Simulation summary

Q: What does mBJ give for Sr₃HfTi₂O₉ in Cmmm, orthorhombic (remark: doubtful)?
A: The harmonic average of the effective mass of holes over crystal directions is 1.540 m_0.

Task: estimate the LDA result for CdI2-type stannic selenide.
Answer: calculated direct band gap 0.690 eV
In the lab, it shows a smallest direct gap of 1.62 eV (optical measurement).

Task: estimate the BLYP result for NaAuRe₂O₈ in I-4, tetragonal (P = 4.5 GPa) (remark: doubtful).
Answer: harmonic average of the effective mass of holes over crystal directions 3.958 m_0

Task: estimate the GGA-PBEsol result for Mg2Cu2SiGeO8 in Imm2.
Answer: volume 9.8 Å3/atom

Task: estimate the WC result for BaAg₂SnS₄ in I222, orthorhombic.
Answer: harmonic average of the effective mass of holes over crystal directions 0.431 m_0

Task: estimate the GGA-PBE result for NbMo₂ in Fmmm, orthorhombic.
Answer: bulk modulus B0 229 GPa

Q: What does GGA-PBEsol give for PdP₂ (palladium diphosphide) in C2/c, monoclinic (under biaxial strain of +1.5% in the (001) plane, other dimensions fixed)?
A: The avg. NN distance rNN is 2.267 Å, the shortest center-to-vertex distance in the Pd coordination polyhedron is 2.350 Å and the d_max from Pd to its first coordination shell is 2.356 Å.

Q: What does r²SCAN give for Sr₂MnGa₂O₆ in Cmce, orthorhombic?
A: The magnetization M is 0.45 μB per atom.

Task: estimate the r²SCAN result for ordered MoS₀.₇₅Se₀.₇₅Te₀.₅ in P3m1, trigonal (remark: doubtful: it includes the strain energy of another functional's geometry).
Answer: formation enthalpy -0.66 eV atom⁻¹

Q: What does TPSS give for SrNb₂C₂ in P2/m, monoclinic (+2% isotropic strain within the (010) plane)?
A: The average DOS within approximately ±0.2 eV of the Fermi level is 0.642 states/eV per atom.

Task: estimate the GGA-PBE result for cubic BaPbO3 in Pm-3m (remark: doubtful).
Answer: average DOS within approximately ±0.2 eV of the Fermi level 0.154 states/eV per atom

Task: estimate the GGA-PBE result for ordered CuAl₀.₅Ga₀.₅O₂ in P-3m1, trigonal.
Answer: formation enthalpy -1.66 eV atom⁻¹

Q: What does GGA-PBEsol give for HfS₂ (hafnium(IV) sulfide) in Pa-3, cubic?
A: The volume is 20.1 Å3/atom.

Task: estimate the CHGNet 0.3.0 (machine-learned potential) result for Hf₂Ag in I4/mmm, tetragonal (remark: doubtful: it relaxed to a cell whose proportions differ from the given one's by over 8%).
Answer: lowest Γ-point phonon frequency excluding acoustic modes (imaginary reported as negative) 73.23 cm⁻¹

Q: What does GGA-PBEsol give for ordered Ba₀.₅Ca₀.₅ZrO₃ in Imm2, orthorhombic?
A: The formation enthalpy is -3.36 eV atom⁻¹.

Task: estimate the HSE06@PBE result for Al₇Ga₂P₃As₆ in Cm, monoclinic (-3% [100] uniaxial strain).
Answer: calculated VBM–CBM gap 1.71 eV

Q: What does optB88-vdW give for GaAl₂Sb₂As in P3m1, trigonal?
A: The volume is 28.6 Å3/atom.

Task: estimate the GGA-PBEsol result for a sheet of TiPBr.
Answer: work function Φ 5.45 eV

Task: estimate the LDA result for Hg₃Mg₃SeTe₅ in P3m1, trigonal.
Answer: volume 32.4 Å3/atom

Q: What does rigid-ion Morse (force field) give for cuprite dicopper oxide (+2% [111] uniaxial strain) (remark: without LO-TO splitting)?
A: The highest-frequency Γ mode without LO–TO splitting is 703 cm⁻¹.
As measured, unstrained Cu2O (cuprite, Pn-3m) has a highest zone-centre phonon of 605 cm⁻¹ (single crystal, infrared reflectance with Kramers-Kronig transformation).

Q: What does PBE+D3(BJ) give for ordered WS₀.₂₅Se₁.₇₅ in Pm, monoclinic (-0.5% isotropic strain within the (001) plane) (remark: doubtful)?
A: The electron effective mass is 0.44 m_0.

Q: What does r²SCAN give for CuInC₂O₆ in R-3, rhombohedral (remark: doubtful: it includes the strain energy of another functional's geometry)?
A: The formation enthalpy is -1.37 eV atom⁻¹.

Task: estimate the r²SCAN result for ordered Cd₀.₆Hg₀.₂Zn₀.₂Se in Cm, monoclinic (Cm-ordered, unlike-pair fraction 67%).
Answer: D_calc 5.999 g/cm³, avg. NN distance rNN 2.567 Å, a-axis lattice constant 7.401 Å, cell length b 21.38 Å, c lattice constant 7.407 Å and lattice angle β of the conventional cell 109.4 °

Task: estimate the PBE+U result for Ba₃MnRhO₆ in C2/c, monoclinic.
Answer: formation enthalpy -2.45 eV atom⁻¹

Q: What does PET-OMat-S (machine-learned potential) give for rutile vanadium(IV) oxide in P4₂/mnm, tetragonal (+2% [100] uniaxial strain)?
A: The energy difference ΔE with respect to the unstrained lattice is 2.352 meV/atom and the tension-positive uniaxial stress is 3.627 GPa.

Task: estimate the GGA-PBE result for RbCuVN₂ in P-4m2, tetragonal.
Answer: magnetization M 0.19 μB per atom

Task: estimate the WC result for wurtzite cadmium(II) telluride in P6₃mc, hexagonal (P = 1.5 GPa) (remark: without LO-TO splitting).
Answer: highest-frequency Γ mode without LO–TO splitting 159 cm⁻¹
Experimentally, CdTe (F-43m) at ambient pressure has a highest zone-centre phonon of 141 cm⁻¹ (Raman scattering).

Task: estimate the GGA-PBEsol result for Sc2GaAlO6 in Cm (-3% uniaxial strain along [010]).
Answer: energy difference ΔE with respect to the unstrained lattice 9.228 meV/atom and tension-positive uniaxial stress -9.246 GPa

Task: estimate the GGA-PBEsol result for pyrochlore LHO.
Answer: harmonic average of the effective mass of holes over crystal directions 0.735 m_0

Q: What does r²SCAN give for Mo₅B₂Si in I4/mcm, tetragonal (P = 20 GPa)?
A: The average DOS within approximately ±0.4 eV of the Fermi level is 0.552 states/eV per atom.

Q: What does GGA-PBEsol give for TiTaNbN3 in Pmm2 (-2% uniaxial strain along [001])?
A: The average DOS within approximately ±0.4 eV of the Fermi level is 0.429 states/eV per atom, the energy difference ΔE with respect to the unstrained lattice is 6.230 meV/atom and the tension-positive uniaxial stress is -9.593 GPa.

Task: estimate the r²SCAN result for NbP (niobium monophosphide) in P-6m2, hexagonal (-2.25% isotropic strain within the (10-10) plane).
Answer: volume 15.6 Å3/atom